Computed values

| formula | case | measured | functional | calculated widest gap in the density of states around EF [eV] | calculated energy of the lowest unoccupied state relative to the highest occupied state [eV] |
|---|---|---|---|---|---|
| tetragonal copper cadmium germanium selenide | lead atom occupying a germanium lattice site, substituted fraction x = 1/8 | undoped Cu2CdGeSe4 (tetragonal stannite, I-42m): band gap 1.2 eV (single crystal, 300 K, optical absorption) | r2SCAN0 | 1.432 | 1.432 |